Simulation summary

Compound & Space group & Case & observed & Theory & Remark & Result \\
\hline
zinc-blende InP & F-43m & Ga substituting for In, 1 in 16 & undoped InP (cubic (-43m), F-43m): band gap 1.35 eV & revPBE+D3(BJ) & - & computed largest gap near E$_F$ 0.512 eV; computed energy of the lowest unoccupied state relative to the highest occupied state 0.512 eV \\
MgZn$_2$O$_3$ & Cm & Ga at the Zn position (GaZn) (site 3 of 4), 25% Ga-doped & - & PBEsol & - & length of lattice vector a 11.86 Å; lattice parameter b 3.285 Å; c-axis length 7.716 Å; avg. dopant–NN distance (4 neighbors) 1.941 Å; relative change in volume per atom 2.248 % \\
Sn$_2$GeSeTe$_2$ & P3m1 & - & - & PBEsol & - & computed largest gap near E$_F$ 0.203 eV; computed energy of the lowest unoccupied state relative to the highest occupied state 0.203 eV \\
ordered Sn$_{0.5}$Si$_{0.375}$Ge$_{0.125}$O$_2$ & Imm2 & - & - & r2SCAN+rVV10 & - & harmonic average of the effective mass of holes over crystal directions 1.477 m_e \\
ordered Rb$_{0.5}$K$_{0.5}$WO$_3$ & Fm-3m & - & - & r2SCAN & - & volume 12.3 Å^3/atom \\
C54 TiSi$_2$ & - & neutral B interstitial (B$_{i}$), 36-atom supercell & - & optB86b-vdW & - & N(E) within ~0.4 eV of E$_F$ 0.311 states/eV per atom \\
NaMnF$_4$ & P2$_1$/c & (001)-oriented surface, 11.2 Å slab & - & PBEsol+U & - & maximum atom-resolved spin moment 3.787 Bohr magnetons \\
TiNbO$_4$ & Cmmm & (100)-oriented surface, 13.4 Å slab & - & LDA & doubtful: it includes the strain energy of another functional's geometry & E$_{surf}$ 1.00 J/m² \\
rock salt NbC & Fm-3m & (001)-oriented surface, 11.2 Å slab & - & PBE & - & ⟨d$_{NN}$⟩ 2.182 Å; extent of the slab's atomic coordinates along the surface normal 9.059 Å; minimum interatomic distance 2.096 Å \\
ZrWTe$_8$ & P422 & (100)-oriented surface, 19.4 Å slab & - & revPBE & doubtful: it includes the strain energy of another functional's geometry & E$_{surf}$ 0.06 J/m² \\
FeCoNi & Imm2 & (010)-oriented surface, 3.5 Å slab & - & LDA & - & ⟨d$_{NN}$⟩ 2.357 Å; extent of the slab's atomic coordinates along the surface normal 1.670 Å; minimum interatomic distance 2.353 Å \\
SrAu$_5$ & P6/mmm & - & - & LDA & - & N(E) within ~0.4 eV of E$_F$ 0.340 states/eV per atom \\
RhCo & P-6m2 & (11-20)-oriented surface, 6.6 Å slab & - & PBEsol & - & magnetic moment per atom 1.37 μB/atom \\
perovskite LaInO$_3$ & - & - & volume 13.97 Å³/atom (295 K, diffraction) & PBEsol & - & volume 13.9 Å^3/atom \\
LiLaGa$_6$ & P4/mmm & - & - & PBE & - & N(E) within ~0.4 eV of E$_F$ 0.394 states/eV per atom \\
TaNbO5 & Pmn21 & - & - & PBEsol & - & volume 13.8 Å^3/atom \\
ordered HfSn$_{0.5}$Si$_{0.25}$Ge$_{0.25}$O$_4$ & P-4m2 & - & - & r2SCAN & - & harmonic average of the effective mass of holes over crystal directions 1.470 m_e \\
Cu3TaSeS3 & R3m & - & - & PET-OMat-S (machine-learned potential) & - & B$_0$ 37 GPa \\
Ga$_3$As$_2$Bi & I-4m2 & - & - & PBE & - & E$_{form}$ -0.17 eV/atom \\
Nb$_2$CN & P3m1 & (11-20)-oriented surface, 8.1 Å slab & - & PBEsol & - & N(E) within ~0.2 eV of E$_F$ 0.549 states/eV per atom \\
MgHgZnTe$_3$ & P3m1 & (11-20)-oriented surface, 6.7 Å slab & - & PET-OMat-S (machine-learned potential) & - & E$_{surf}$ 0.21 J/m² \\
CsKSnCl$_6$ & F-43m & - & - & PBE+D3 & - & computed VBM–CBM gap 2.56 eV \\
InBiSbAsSeTe$_5$ & Pm & - & - & PBE+D3(BJ) & - & volume 29.6 Å^3/atom \\
ordered In$_{0.2}$Ga$_{0.8}$P & Imm2 & (100)-oriented surface, 4.0 Å slab & - & PBE & - & EA 3.65 eV \\